Task: estimate the DFT-r2SCAN result for tetragonal Mn5Ga2Si (I4/mmm).
Answer: crystallographic density Dx 7.15 g cm⁻³, energy above the lowest-energy combination of other phases 47 meV/atom, E_coh per atom 3.52 eV atom⁻¹ and density of states at the Fermi level 0.45 per eV per atom

Q: What does DFT-r2SCAN give for orthorhombic Bi3NbO7 (C222_1)?
A: The formation energy is -1.83 eV atom⁻¹.

Task: estimate the r2SCAN+rVV10 result for triclinic ordered GeSe0.875S0.125 (P-1).
Answer: average volume per atom 23.4 Å^3/atom

Task: estimate the DFT-r2SCAN result for a tetragonal CaSO4(110) slab (I4_1/amd).
Answer: surface energy σ 0.56 J m-2

Q: What does DFT-r2SCAN give for tetragonal HfCuGe2 (P4/nmm)?
A: The average energy of a set of vacancies is 1.44 eV.

Q: What does DFT-r2SCAN give for orthorhombic Cs2AgNbS4 (Fddd)?
A: The average volume per atom is 33.2 Å^3/atom.
As measured, it has a volume of 32.21 Å³/atom (diffraction).

Task: estimate the DFT-r2SCAN result for a hexagonal W3Fe2Si3(11-20) slab (P6_3/mcm).
Answer: workfunction 4.93 eV

Task: estimate the DFT-r2SCAN result for cubic ordered Sr0.75Ca0.25O (Pm-3m).
Answer: average volume per atom 16.4 Å^3/atom

Q: What does DFT-r2SCAN give for a monoclinic ScNb2O6(11-1) slab (P2_1/c)?
A: The workfunction is 4.41 eV.

Q: What does r2SCANh give for monoclinic Li2Nb4O11 (Cc) (no spin)?
A: The formation energy is -2.81 eV atom⁻¹.

Q: What does r2SCAN+rVV10 give for orthorhombic Ba2CuO3 (Immm)?
A: The crystallographic density Dx is 6.37 g cm⁻³, the energy above the lowest-energy combination of other phases is -36 meV/atom and the E_coh per atom is 5.11 eV atom⁻¹.

Q: What does r2SCAN+rVV10 give for a monoclinic Cd2InBi5(22-1) slab (Cm)?
A: The surface energy σ is 0.45 J m-2.

Task: estimate the DFT-r2SCAN result for a cubic La3Al(110) slab (Pm-3m).
Answer: surface energy σ 0.95 J m-2

Task: estimate the DFT-r2SCAN result for ScInN2 (Pna21).
Answer: crystallographic density Dx 5.22 g cm⁻³, energy above the lowest-energy combination of other phases 150 meV/atom and E_coh per atom 4.99 eV atom⁻¹

Task: estimate the DFT-PBEsol result for Hf3OsCu2 (P-3m1).
Answer: crystallographic density Dx 14.26 g cm⁻³, energy above the lowest-energy combination of other phases 10 meV/atom and density of states at the Fermi level 0.68 per eV per atom

Task: estimate the the study of a defect (r2SCAN+rVV10, against HSE06's band edges) result for interstitial Mg in Cd2SnGeAs4 (I-4).
Answer: defect formation energy at mid-gap under the most favorable growth conditions 1.01 eV and interstitial formation energy at mid-gap (elemental reference) -0.15 eV